First-principles data

| Compound | Space group | experiment | Theory | Volume per atom [Å^3/atom] |
|---|---|---|---|---|
| Bi2Ca4Te | #55 | - | r2SCAN+rVV10 | 34.8 |
| Pd2Ca5Si | #140 | - | r²SCAN | 26.4 |
| Ag2PdLu | #123 | - | PBEsol | 18.0 |
| InNaSe2 | #166 | volume = 23.79 Å³/atom (diffraction) | r²SCAN | 24.1 |